Relaxed structures from a DFT study of Ce on Ta's site in Ta3N5 (Cmcm)

They can include metastable forms and reference structures, such as a clean host or a free molecule. Learned potentials proposed many of the starting structures, and made any amorphous part.

A periodic cell (CeN100Ta59, charge +2, atomic moments summing to 0.7 μB), relaxed in r2SCAN with forces of up to 0.26 eV/Å left:
160
Lattice="5.8084 -5.1308 10.2984 5.8084 -5.1308 -10.2984 13.553 5.1308 0" pbc="T T T"
Ta 15.491 -1.37 -9.674
N 5.823 -4.857 -9.567
N 13.568 -1.975 -9.535
Ta 9.708 -3.078 -7.73
Ta 13.543 -3.114 -7.718
N 11.627 -2.399 -7.72
N 15.475 -2.449 -7.701
N 9.656 -4.635 -6.389
N 13.551 -4.641 -6.379
N 15.555 0.482 -6.382
N 5.808 -4.768 -6.22
N 9.7 -1.987 -5.871
N 13.559 -1.967 -5.902
N 17.417 -2.001 -5.89
N 21.309 -1.995 -5.895
Ta 9.662 -6.468 -5.768
N 5.826 -1.997 -5.834
Ta 7.744 -1.383 -5.778
Ta 11.624 -1.374 -5.753
Ta 15.488 -1.365 -5.751
Ta 19.359 -1.46 -5.666
Ta 5.829 -3.794 -4.469
Ta 17.406 -3.785 -4.5
Ta 9.688 -3.736 -4.53
Ta 13.559 -3.745 -4.532
Ta 15.533 1.375 -4.547
N 3.886 -3.182 -4.362
N 7.753 -3.172 -4.355
N 11.629 -3.156 -4.37
N 15.488 -3.151 -4.374
N 19.358 -3.208 -4.358
N 9.669 -5.599 -3.948
N 13.615 -5.597 -3.947
N 7.764 -0.49 -3.904
N 11.658 -0.47 -3.914
N 15.454 -0.47 -3.921
N 19.37 -0.521 -3.83
N 11.632 -7.668 -2.632
Ta 9.651 -7.107 -2.589
Ta 13.622 -7.103 -2.59
N 9.692 -2.685 -2.564
N 13.56 -2.692 -2.568
N 17.413 -2.717 -2.563
N 21.283 -2.72 -2.576
Ta 3.889 -2.034 -2.565
Ta 7.762 -2.014 -2.565
Ta 11.632 -2.008 -2.563
Ta 15.484 -2.008 -2.567
Ta 19.352 -2.047 -2.557
N 11.633 2.354 -2.566
N 15.498 2.36 -2.561
Ta 13.565 2.962 -2.604
N 5.812 -2.705 -2.538
N 9.622 -5.587 -1.245
N 13.628 -5.585 -1.248
N 17.451 -5.618 -1.227
N 21.304 -5.638 -1.217
N 3.892 -0.507 -1.2
N 7.755 -0.492 -1.203
N 11.658 -0.474 -1.213
N 15.477 -0.47 -1.215
N 19.356 -0.482 -1.197
Ta 11.633 -8.753 -0.773
N 9.666 -8.284 -0.823
N 13.596 -8.282 -0.823
N 11.623 -3.155 -0.755
N 15.493 -3.146 -0.755
N 3.888 -3.178 -0.737
N 7.75 -3.159 -0.741
N 19.357 -3.179 -0.738
N 9.695 1.95 -0.746
N 13.568 2.098 -0.696
Ta 5.83 -3.758 -0.591
Ta 9.687 -3.752 -0.62
Ta 13.562 -3.754 -0.623
Ta 17.421 -3.771 -0.622
Ta 21.303 -3.772 -0.636
Ta 7.749 1.355 -0.603
Ta 11.596 1.361 -0.586
Ta 15.542 1.367 -0.586
N 11.632 -7.121 0.576
Ta 9.669 -6.489 0.6
Ta 13.596 -6.485 0.605
Ta 17.443 -6.504 0.606
Ta 3.894 -1.357 0.638
Ta 7.761 -1.372 0.634
Ta 11.627 -1.382 0.63
Ta 15.486 -1.382 0.618
Ta 19.359 -1.386 0.576
N 15.523 -7.116 0.71
N 21.286 -1.987 0.729
N 5.82 -1.995 0.805
N 9.686 -1.971 0.777
N 13.559 -1.967 0.776
N 17.43 -1.981 0.777
N 11.591 3.127 0.806
N 15.544 3.131 0.818
Ta 13.563 3.51 0.837
N 9.702 -4.653 1.222
N 17.405 -4.657 1.227
N 13.549 -4.648 1.219
N 21.357 -4.646 1.224
N 3.865 0.492 1.232
N 7.737 0.478 1.239
N 11.603 0.465 1.244
N 15.522 0.462 1.244
N 5.831 -4.676 1.27
Ce 11.652 -8.453 2.507
N 9.62 -7.441 2.546
N 13.665 -7.407 2.551
Ta 5.84 -3.166 2.567
Ta 9.694 -3.133 2.583
Ta 13.537 -3.134 2.581
Ta 17.359 -3.143 2.561
Ta 21.356 -3.11 2.552
N 3.914 -2.479 2.618
N 7.752 -2.459 2.598
N 15.48 -2.462 2.577
N 11.622 -2.441 2.58
N 19.368 -2.426 2.593
Ta 11.544 1.969 2.626
Ta 15.577 1.962 2.627
N 13.561 2.637 2.629
N 9.728 -4.654 3.936
N 13.547 -4.656 3.934
N 17.412 -4.656 3.924
N 11.584 0.46 3.949
N 15.508 0.458 3.953
N 5.827 -4.696 4.077
Ta 19.373 -1.502 4.329
N 5.822 -1.968 4.423
N 9.699 -1.976 4.388
N 13.561 -1.977 4.389
N 17.415 -1.971 4.381
N 21.322 -1.972 4.407
Ta 9.722 -6.508 4.523
Ta 7.794 -1.352 4.524
Ta 11.63 -1.393 4.547
Ta 15.484 -1.392 4.551
Ta 5.827 -3.575 5.714
Ta 9.705 -3.784 5.783
Ta 13.56 -3.79 5.776
Ta 17.413 -3.767 5.753
N 19.37 -3.052 5.83
Ta 15.508 1.342 5.805
N 3.865 -3.162 5.927
N 7.784 -3.152 5.916
N 11.638 -3.174 5.914
N 15.502 -3.178 5.913
N 9.672 -5.628 6.396
N 11.628 -0.501 6.386
N 15.516 -0.512 6.395
N 19.37 -0.261 6.869
N 9.726 -2.706 7.718
N 13.581 -2.716 7.731
Ta 15.497 -2.051 7.735
Ta 11.647 -2.029 7.727
N 19.377 -0.22 8.224
N 11.641 -3.174 9.534
Ta 9.703 -3.764 9.669

A periodic cell (CeN50Ta29, charge +3), relaxed in HSE06 with forces of up to 0.65 eV/Å left:
80
Lattice="0 -10.2616 0 0 0 10.2984 -9.6807 -5.1308 0" pbc="T T T"
Ta -7.695 -11.634 0.633
Ta -3.883 -11.615 0.6
Ta -5.792 -6.484 0.598
Ta -1.977 -6.499 0.637
N -5.797 -12.246 0.737
N -3.881 -7.118 0.732
N -0.002 -7.138 0.658
N 0 -9.972 0.775
N -7.706 -7.135 0.79
Ta -9.675 -6.74 0.776
N -1.972 -2.002 0.792
N -7.693 -9.797 1.226
N -3.859 -9.775 1.212
N -1.987 -4.664 1.227
N -5.831 -4.643 1.209
N -7.686 -12.618 2.573
Ce -0.004 -8.525 2.575
Ta -7.601 -8.293 2.571
Ta -3.865 -8.259 2.573
N -9.678 -7.596 2.573
N -5.767 -7.573 2.57
N -1.998 -7.478 2.572
Ta -2.086 -3.157 2.571
Ta -5.827 -3.131 2.573
N -3.914 -2.45 2.572
N -7.688 -9.796 3.919
N -3.853 -9.775 3.933
N -1.975 -4.662 3.921
N -5.825 -4.645 3.938
N -9.677 -15.103 4.379
N -5.798 -12.245 4.407
N -7.706 -7.139 4.352
N -3.882 -7.118 4.409
Ta -9.677 -6.74 4.372
N -1.972 -2.002 4.352
Ta -7.697 -11.632 4.517
Ta -3.883 -11.615 4.548
N -0.002 -7.14 4.49
Ta -5.794 -6.485 4.55
Ta -1.977 -6.497 4.51
Ta -7.689 -8.896 5.745
Ta -1.988 -3.763 5.744
Ta -3.878 -8.887 5.766
Ta -0.004 -8.627 5.815
N -9.675 -8.201 5.848
Ta -5.805 -3.757 5.776
N -5.807 -8.283 5.919
N -3.868 -3.155 5.916
N -7.709 -13.402 5.961
N -1.969 -8.273 5.966
N -7.714 -10.721 6.355
N -3.857 -10.745 6.366
N -5.826 -5.615 6.368
N -1.975 -5.587 6.354
N -0.006 -0.25 7.108
N -5.769 -12.929 7.723
N -9.678 -12.792 7.725
Ta -3.865 -12.273 7.723
Ta -7.672 -12.213 7.725
N -7.747 -7.91 7.722
N -3.905 -7.798 7.723
Ta -9.672 -7.378 7.723
Ta -5.795 -7.146 7.722
Ta -1.992 -7.078 7.725
N -1.929 -2.758 7.723
N -9.657 -5.383 8.345
N -7.707 -10.72 9.09
N -3.853 -10.745 9.077
N -5.819 -5.616 9.073
N -1.968 -5.588 9.09
N -7.709 -13.403 9.486
N -5.809 -8.282 9.527
N -1.968 -8.278 9.478
N -3.869 -3.157 9.531
Ta -0.004 -8.628 9.636
N -9.678 -8.201 9.597
Ta -7.691 -8.894 9.696
Ta -3.88 -8.886 9.674
Ta -5.805 -3.76 9.666
Ta -1.992 -3.763 9.699

A periodic cell (CeN50Ta29, charge +2, net moment 1 μB), relaxed in HSE06 with forces of up to 0.29 eV/Å left:
80
Lattice="0 -10.2616 0 0 0 10.2984 -9.6807 -5.1308 0" pbc="T T T"
Ta -7.717 -11.64 0.62
Ta -3.883 -11.614 0.6
N -0.001 -7.154 0.642
Ta -5.79 -6.485 0.599
Ta -1.954 -6.507 0.623
N -5.799 -12.243 0.736
N -3.878 -7.114 0.733
N -9.677 -15.109 0.814
N -7.705 -7.135 0.795
Ta -9.674 -6.736 0.773
N -1.972 -2.001 0.795
N -7.712 -9.797 1.222
N -3.851 -9.772 1.213
N -1.968 -4.665 1.221
N -5.836 -4.643 1.211
N -7.682 -12.606 2.573
Ce -0.004 -8.504 2.564
Ta -7.603 -8.303 2.571
Ta -3.86 -8.248 2.573
N -9.678 -7.6 2.575
N -5.768 -7.579 2.572
N -2.001 -7.465 2.574
Ta -2.082 -3.168 2.571
Ta -5.829 -3.12 2.572
N -3.911 -2.454 2.572
N -7.707 -9.797 3.927
N -3.845 -9.772 3.934
N -1.957 -4.662 3.928
N -5.831 -4.643 3.937
N -9.676 -15.101 4.332
N -7.706 -7.137 4.349
N -1.972 -2.001 4.349
N -5.799 -12.243 4.407
N -3.88 -7.114 4.411
Ta -9.677 -6.73 4.376
Ta -7.717 -11.639 4.529
Ta -3.884 -11.615 4.549
N -0.001 -7.16 4.5
Ta -1.956 -6.504 4.523
Ta -5.793 -6.485 4.55
Ta -7.698 -8.889 5.756
Ta -3.872 -8.881 5.767
Ta -5.811 -3.752 5.773
Ta -1.981 -3.757 5.756
Ta -0.004 -8.723 5.851
N -5.807 -8.284 5.918
N -9.677 -8.181 5.851
N -3.869 -3.154 5.915
N -7.715 -13.392 5.955
N -1.962 -8.263 5.959
N -7.725 -10.717 6.362
N -3.859 -10.743 6.365
N -5.824 -5.612 6.368
N -1.965 -5.584 6.362
N -9.679 -5.383 7.057
N -5.773 -12.932 7.723
N -9.678 -12.804 7.724
Ta -3.859 -12.271 7.723
Ta -7.682 -12.215 7.725
N -7.745 -7.91 7.723
N -3.903 -7.798 7.723
Ta -9.673 -7.304 7.723
Ta -5.804 -7.144 7.723
Ta -1.984 -7.081 7.725
N -1.933 -2.765 7.723
N -9.673 -5.384 8.389
N -7.717 -10.716 9.083
N -3.855 -10.743 9.078
N -5.817 -5.613 9.076
N -1.959 -5.583 9.083
N -7.716 -13.394 9.492
N -5.808 -8.284 9.529
N -1.963 -8.266 9.486
N -3.871 -3.156 9.532
Ta -0.005 -8.724 9.601
N -9.678 -8.182 9.594
Ta -7.699 -8.887 9.686
Ta -3.874 -8.881 9.675
Ta -5.813 -3.754 9.67
Ta -1.985 -3.756 9.688

A periodic cell (CeN50Ta29, charge +1), relaxed in HSE06 with forces of up to 0.55 eV/Å left:
80
Lattice="0 -10.2616 0 0 0 10.2984 -9.6807 -5.1308 0" pbc="T T T"
Ta -7.678 -11.635 0.596
Ta -3.84 -11.619 0.629
N -0.003 -7.21 0.571
Ta -9.678 -6.58 0.567
Ta -5.835 -6.489 0.624
Ta -1.998 -6.505 0.601
N -5.777 -12.235 0.717
N -3.905 -7.111 0.716
N -7.735 -7.156 0.764
N -1.946 -2.031 0.759
N -7.735 -9.806 1.202
N -3.857 -9.759 1.222
N -1.95 -4.674 1.201
N -5.828 -4.627 1.219
N -0.016 -0.063 1.879
N -7.63 -12.498 2.572
Ta -7.771 -8.294 2.574
Ta -3.913 -8.207 2.573
Ce 0 -8.22 2.575
N -5.799 -7.522 2.573
N -2.053 -7.361 2.572
Ta -1.922 -3.162 2.574
Ta -5.778 -3.074 2.573
N -0.003 -2.72 2.571
N -3.883 -2.386 2.572
N -0.013 -0.083 3.241
N -7.725 -9.805 3.945
N -3.849 -9.759 3.925
N -1.956 -4.673 3.943
N -5.828 -4.627 3.929
N -5.779 -12.236 4.426
N -7.735 -7.156 4.38
N -3.905 -7.111 4.429
N -1.947 -2.03 4.384
Ta -3.841 -11.618 4.522
Ta -5.838 -6.488 4.525
Ta -2 -6.5 4.549
Ta -7.68 -11.632 4.557
N -0.003 -7.211 4.579
Ta 0.001 -1.435 4.574
Ta -7.739 -8.875 5.759
Ta -3.906 -8.883 5.754
Ta -5.774 -3.754 5.757
Ta -1.946 -3.743 5.761
N -9.677 -8.266 5.942
N -5.827 -8.276 5.936
N -3.85 -3.144 5.932
N -7.704 -13.43 5.971
Ta -0.001 -8.694 6.022
N -1.969 -8.298 5.975
N -9.68 -5.523 6.254
N -7.683 -10.72 6.378
N -3.863 -10.729 6.358
N -5.809 -5.599 6.36
N -1.998 -5.591 6.375
N -5.739 -12.899 7.724
N -9.678 -12.828 7.726
Ta -7.564 -12.195 7.727
Ta -3.807 -12.227 7.725
N -7.777 -7.769 7.721
N -3.931 -7.777 7.724
Ta -9.665 -7.066 7.718
Ta -5.846 -7.101 7.722
Ta -2.098 -7.063 7.726
N -1.895 -2.641 7.721
N -7.665 -10.719 9.065
N -3.853 -10.729 9.086
N -5.808 -5.599 9.084
N -2.011 -5.59 9.066
N 0 -0.392 9.194
Ta -0.004 -8.696 9.429
N -7.706 -13.429 9.479
N -9.678 -8.271 9.498
N -5.828 -8.276 9.512
N -1.969 -8.298 9.475
N -3.851 -3.145 9.515
Ta -7.74 -8.877 9.688
Ta -3.91 -8.883 9.688
Ta -5.774 -3.756 9.687
Ta -1.948 -3.745 9.686

A periodic cell (CeN50Ta29, charge -1), relaxed in HSE06 with forces of up to 0.15 eV/Å left:
80
Lattice="0 -10.2616 0 0 0 10.2984 -9.6807 -5.1308 0" pbc="T T T"
Ta -7.733 -11.626 0.61
Ta -3.861 -11.621 0.61
N 0 -7.057 0.644
Ta -9.678 -6.558 0.557
Ta -5.812 -6.492 0.611
Ta -1.942 -6.499 0.616
N -5.783 -12.242 0.722
N -3.898 -7.114 0.718
N -7.741 -7.123 0.755
N -1.937 -1.986 0.757
N -9.675 -14.993 1.064
N -7.727 -9.777 1.216
N -3.857 -9.767 1.22
N -5.827 -4.637 1.219
N -1.961 -4.646 1.213
N -7.622 -12.529 2.573
Ta -7.761 -8.254 2.572
Ce -0.005 -8.32 2.573
Ta -3.905 -8.21 2.572
N -5.817 -7.527 2.573
N -2.067 -7.392 2.571
Ta -5.789 -3.076 2.571
Ta -1.936 -3.123 2.571
N -0.001 -2.49 2.571
N -3.865 -2.399 2.571
N -7.718 -9.779 3.934
N -3.852 -9.767 3.926
N -5.824 -4.636 3.927
N -1.96 -4.647 3.933
N -9.671 -14.992 4.085
N -5.783 -12.243 4.421
N -7.742 -7.122 4.388
N -3.9 -7.114 4.426
N -1.938 -1.989 4.387
Ta -7.736 -11.631 4.536
Ta -3.863 -11.621 4.539
N -0.002 -7.061 4.503
Ta -5.816 -6.489 4.538
Ta -1.946 -6.496 4.534
Ta -9.679 -6.559 4.594
Ta -7.726 -8.902 5.769
Ta -3.873 -8.881 5.764
Ta -0.001 -8.925 5.825
Ta -5.805 -3.753 5.764
Ta -1.952 -3.771 5.77
N -7.734 -13.429 5.934
N -9.677 -8.325 5.914
N -5.807 -8.283 5.924
N -1.938 -8.3 5.936
N -3.866 -3.15 5.921
N -7.706 -10.735 6.381
N -3.868 -10.738 6.367
N -5.811 -5.608 6.368
N -1.975 -5.605 6.38
N -0.004 -0.527 6.427
N -5.792 -12.95 7.723
N -9.675 -12.929 7.724
Ta -7.717 -12.271 7.723
Ta -3.855 -12.274 7.724
N -7.733 -7.843 7.725
N -3.88 -7.819 7.724
Ta -9.668 -7.19 7.723
Ta -5.801 -7.143 7.724
Ta -1.935 -7.14 7.725
N -1.94 -2.715 7.722
N 0.001 -0.527 9.018
N -7.698 -10.737 9.063
N -3.863 -10.738 9.076
N -5.807 -5.607 9.077
N -1.971 -5.605 9.062
N -7.735 -13.43 9.513
N -9.678 -8.325 9.534
N -5.808 -8.284 9.524
N -1.938 -8.298 9.513
N -3.867 -3.15 9.525
Ta -0.001 -8.928 9.617
Ta -7.729 -8.901 9.674
Ta -3.876 -8.881 9.676
Ta -5.808 -3.751 9.679
Ta -1.954 -3.772 9.672

A periodic cell (CeN50Ta29, net moment 1 μB), relaxed in HSE06 with forces of up to 0.17 eV/Å left:
80
Lattice="0 -10.2616 0 0 0 10.2984 -9.6807 -5.1308 0" pbc="T T T"
N -0.004 -7.142 0.514
Ta -7.683 -11.618 0.585
Ta -3.836 -11.612 0.624
Ta -9.677 -6.51 0.605
Ta -5.837 -6.481 0.618
Ta -1.993 -6.484 0.587
N -5.771 -12.233 0.704
N -3.909 -7.107 0.701
N -7.733 -7.144 0.765
N -1.943 -2.013 0.762
N -7.716 -9.794 1.198
N -3.849 -9.749 1.217
N -1.969 -4.659 1.197
N -5.834 -4.619 1.214
N -0.007 -0.206 2.061
Ce -9.676 -13.409 2.491
N -7.609 -12.476 2.554
Ta -7.78 -8.287 2.579
Ta -3.913 -8.194 2.563
N -5.798 -7.506 2.572
N -2.072 -7.338 2.552
Ta -1.909 -3.153 2.578
Ta -5.775 -3.061 2.563
N -0.001 -2.773 2.589
N -3.882 -2.371 2.57
N -0.01 -0.128 3.375
N -7.726 -9.808 3.938
N -3.847 -9.762 3.916
N -1.952 -4.674 3.938
N -5.829 -4.63 3.918
N -5.778 -12.244 4.425
N -7.731 -7.171 4.397
N -3.903 -7.12 4.428
N -1.949 -2.045 4.402
Ta -7.7 -11.645 4.521
Ta -3.843 -11.624 4.519
Ta -5.834 -6.493 4.521
Ta -1.978 -6.509 4.516
N -0.004 -7.207 4.554
Ta -9.677 -6.602 4.69
Ta -3.906 -8.882 5.739
Ta -5.777 -3.754 5.741
Ta -7.736 -8.89 5.759
Ta -1.953 -3.757 5.76
N -5.824 -8.283 5.941
N -3.855 -3.151 5.938
N -7.702 -13.439 5.957
Ta -0.002 -8.703 5.974
N -9.679 -8.316 5.985
N -1.971 -8.31 5.962
N -9.68 -5.53 6.32
N -7.668 -10.735 6.358
N -3.867 -10.73 6.35
N -5.808 -5.601 6.352
N -2.021 -5.605 6.356
N -5.745 -12.894 7.718
Ta -7.57 -12.196 7.713
Ta -3.81 -12.223 7.723
N -7.768 -7.766 7.729
N -3.929 -7.772 7.718
N 0 -7.695 7.684
Ta -5.846 -7.097 7.72
Ta -2.096 -7.062 7.71
N -1.907 -2.635 7.729
Ta -9.668 -7.072 7.784
N -2.024 -5.572 9.05
N -7.653 -10.705 9.052
N -3.853 -10.72 9.082
N -5.809 -5.592 9.08
N -9.678 -5.512 9.18
Ta -0.004 -8.683 9.412
N -7.703 -13.421 9.468
N -9.68 -8.257 9.525
N -5.826 -8.269 9.509
N -1.973 -8.289 9.465
N -3.855 -3.134 9.515
Ta -7.74 -8.863 9.689
Ta -3.909 -8.871 9.685
Ta -5.779 -3.744 9.683
Ta -1.949 -3.732 9.688

A periodic cell (CeN50Ta29, charge +3), relaxed in DD-RSH-CAM with forces of up to 0.64 eV/Å left:
80
Lattice="0 -10.2616 0 0 0 10.2984 -9.6807 -5.1308 0" pbc="T T T"
Ta -7.694 -11.633 0.631
Ta -3.883 -11.615 0.602
Ta -5.791 -6.485 0.599
Ta -1.978 -6.498 0.636
N -5.797 -12.247 0.739
N -3.88 -7.119 0.734
N -0.002 -7.137 0.652
N -9.68 -15.104 0.775
N -7.704 -7.136 0.793
Ta -9.674 -6.741 0.78
N -1.974 -2.002 0.795
N -7.69 -9.798 1.226
N -3.86 -9.776 1.211
N -1.988 -4.665 1.226
N -5.83 -4.644 1.209
N -7.692 -12.624 2.573
Ce -0.005 -8.528 2.575
Ta -7.597 -8.296 2.571
Ta -3.863 -8.263 2.572
N -9.679 -7.6 2.573
N -5.764 -7.577 2.57
N -1.993 -7.483 2.572
Ta -2.09 -3.16 2.571
Ta -5.829 -3.136 2.573
N -3.917 -2.455 2.572
N -7.685 -9.797 3.92
N -3.854 -9.776 3.933
N -1.975 -4.663 3.922
N -5.823 -4.646 3.939
N -7.704 -7.14 4.349
N -1.975 -2.002 4.349
N -9.676 -15.104 4.38
N -5.798 -12.246 4.404
N -3.881 -7.119 4.407
Ta -9.677 -6.741 4.368
Ta -7.696 -11.631 4.519
Ta -3.883 -11.615 4.547
N -0.003 -7.139 4.496
Ta -5.794 -6.486 4.549
Ta -1.977 -6.496 4.512
Ta -7.69 -8.895 5.747
Ta -1.988 -3.761 5.745
Ta -3.878 -8.887 5.767
Ta -0.004 -8.624 5.816
N -9.675 -8.194 5.846
Ta -5.805 -3.757 5.776
N -5.807 -8.281 5.921
N -3.868 -3.153 5.917
N -7.707 -13.401 5.962
N -1.97 -8.274 5.968
N -7.713 -10.72 6.356
N -3.858 -10.744 6.366
N -5.825 -5.613 6.368
N -1.977 -5.586 6.354
N -0.007 -0.248 7.112
N -5.768 -12.926 7.723
N -9.677 -12.793 7.725
Ta -3.864 -12.27 7.723
Ta -7.67 -12.211 7.726
N -7.748 -7.912 7.722
N -3.906 -7.795 7.723
Ta -9.672 -7.372 7.723
Ta -5.795 -7.144 7.721
Ta -1.993 -7.077 7.725
N -1.928 -2.759 7.723
N -9.657 -5.381 8.342
N -7.705 -10.719 9.089
N -3.854 -10.744 9.077
N -5.817 -5.615 9.073
N -1.971 -5.586 9.089
N -7.707 -13.403 9.485
N -5.809 -8.28 9.526
N -1.97 -8.278 9.476
N -3.869 -3.155 9.53
Ta -0.005 -8.625 9.636
N -9.678 -8.195 9.599
Ta -7.691 -8.892 9.694
Ta -3.881 -8.886 9.673
Ta -5.806 -3.76 9.665
Ta -1.993 -3.761 9.698

A periodic cell (CeN50Ta29, charge +2, net moment 1 μB), relaxed in DD-RSH-CAM with forces of up to 0.18 eV/Å left:
80
Lattice="0 -10.2616 0 0 0 10.2984 -9.6807 -5.1308 0" pbc="T T T"
Ta -7.718 -11.64 0.621
Ta -3.885 -11.616 0.601
N -0.002 -7.158 0.641
Ta -5.788 -6.487 0.599
Ta -1.953 -6.506 0.625
N -5.801 -12.244 0.738
N -3.877 -7.117 0.734
N -9.676 -15.102 0.815
N -7.705 -7.135 0.796
Ta -9.675 -6.735 0.78
N -1.973 -2 0.797
N -7.712 -9.799 1.222
N -3.851 -9.774 1.213
N -1.967 -4.666 1.221
N -5.838 -4.645 1.21
N -7.689 -12.614 2.572
Ce -0.005 -8.503 2.58
Ta -7.604 -8.306 2.572
Ta -3.86 -8.251 2.573
N -9.679 -7.609 2.572
N -5.768 -7.583 2.571
N -1.997 -7.473 2.573
Ta -2.086 -3.171 2.57
Ta -5.834 -3.124 2.572
N -3.914 -2.46 2.571
N -7.707 -9.799 3.927
N -3.846 -9.775 3.934
N -1.956 -4.663 3.928
N -5.832 -4.645 3.937
N -9.676 -15.106 4.335
N -7.705 -7.138 4.347
N -1.975 -2.001 4.347
N -5.801 -12.245 4.405
N -3.879 -7.117 4.409
Ta -9.677 -6.736 4.37
Ta -7.72 -11.64 4.528
Ta -3.886 -11.617 4.548
N -0.002 -7.154 4.508
Ta -5.791 -6.486 4.55
Ta -1.954 -6.505 4.521
Ta -7.696 -8.889 5.756
Ta -3.871 -8.88 5.767
Ta -0.004 -8.719 5.85
Ta -5.812 -3.752 5.774
Ta -1.983 -3.756 5.755
N -5.806 -8.282 5.921
N -9.676 -8.178 5.85
N -3.87 -3.152 5.917
N -7.713 -13.393 5.957
N -1.963 -8.264 5.961
N -7.725 -10.716 6.361
N -3.859 -10.742 6.365
N -5.824 -5.612 6.368
N -1.965 -5.583 6.36
N -9.677 -5.374 7.061
N -5.772 -12.928 7.723
N -9.677 -12.801 7.722
Ta -3.858 -12.268 7.723
Ta -7.682 -12.215 7.724
N -7.746 -7.91 7.724
N -3.901 -7.795 7.724
Ta -9.672 -7.297 7.723
Ta -5.8 -7.142 7.723
Ta -1.98 -7.08 7.724
N -1.928 -2.764 7.723
N -9.671 -5.376 8.384
N -7.718 -10.716 9.084
N -3.855 -10.743 9.078
N -5.816 -5.613 9.076
N -1.957 -5.582 9.084
N -7.714 -13.395 9.489
N -5.807 -8.282 9.527
N -1.964 -8.267 9.483
N -3.87 -3.154 9.53
Ta -0.005 -8.721 9.594
N -9.677 -8.176 9.596
Ta -7.697 -8.887 9.685
Ta -3.874 -8.881 9.674
Ta -5.813 -3.753 9.668
Ta -1.987 -3.755 9.688

A periodic cell (CeN50Ta29, charge +1), relaxed in DD-RSH-CAM with forces of up to 0.77 eV/Å left:
80
Lattice="0 -10.2616 0 0 0 10.2984 -9.6807 -5.1308 0" pbc="T T T"
Ta -7.676 -11.636 0.596
Ta -3.839 -11.619 0.631
N -0.004 -7.217 0.572
Ta -9.677 -6.576 0.565
Ta -5.835 -6.49 0.625
Ta -2 -6.505 0.601
N -5.777 -12.236 0.719
N -3.905 -7.112 0.717
N -7.734 -7.158 0.766
N -1.946 -2.032 0.76
N -7.737 -9.808 1.202
N -3.858 -9.759 1.222
N -1.948 -4.676 1.202
N -5.828 -4.628 1.219
N -0.015 -0.066 1.881
N -7.636 -12.502 2.572
Ta -7.774 -8.295 2.574
Ta -3.914 -8.209 2.573
Ce -0.002 -8.219 2.574
N -5.799 -7.524 2.573
N -2.049 -7.364 2.572
Ta -1.92 -3.163 2.574
Ta -5.778 -3.077 2.573
N -0.004 -2.723 2.571
N -3.884 -2.388 2.572
N -0.011 -0.087 3.239
N -7.727 -9.807 3.944
N -3.849 -9.759 3.925
N -1.954 -4.675 3.943
N -5.828 -4.628 3.929
N -5.779 -12.237 4.424
N -7.734 -7.158 4.379
N -3.905 -7.113 4.427
N -1.947 -2.031 4.382
Ta -3.84 -11.618 4.52
Ta -5.838 -6.488 4.524
Ta -2.001 -6.501 4.549
Ta -7.679 -11.633 4.556
N -0.004 -7.219 4.577
Ta -9.679 -6.56 4.577
Ta -7.74 -8.875 5.759
Ta -3.907 -8.883 5.755
Ta -5.773 -3.754 5.757
Ta -1.945 -3.742 5.761
N -9.677 -8.264 5.941
N -5.827 -8.275 5.937
N -3.849 -3.143 5.933
N -7.702 -13.429 5.974
Ta -0.001 -8.692 6.025
N -1.97 -8.298 5.978
N -9.679 -5.521 6.256
N -7.682 -10.72 6.377
N -3.864 -10.728 6.356
N -5.809 -5.598 6.359
N -2 -5.589 6.374
N -5.737 -12.896 7.724
N -9.678 -12.825 7.726
Ta -7.56 -12.193 7.727
Ta -3.805 -12.223 7.725
N -7.777 -7.768 7.721
N -3.932 -7.775 7.725
Ta -9.664 -7.065 7.718
Ta -5.846 -7.098 7.722
Ta -2.101 -7.06 7.726
N -1.894 -2.639 7.721
N -7.663 -10.718 9.066
N -3.853 -10.727 9.087
N -5.807 -5.598 9.085
N -2.014 -5.589 9.067
N 0.001 -0.391 9.194
Ta -0.004 -8.694 9.425
N -7.704 -13.428 9.477
N -9.678 -8.27 9.498
N -5.829 -8.275 9.51
N -1.971 -8.297 9.473
N -3.85 -3.143 9.514
Ta -7.741 -8.877 9.689
Ta -3.912 -8.883 9.688
Ta -5.774 -3.755 9.686
Ta -1.948 -3.744 9.686
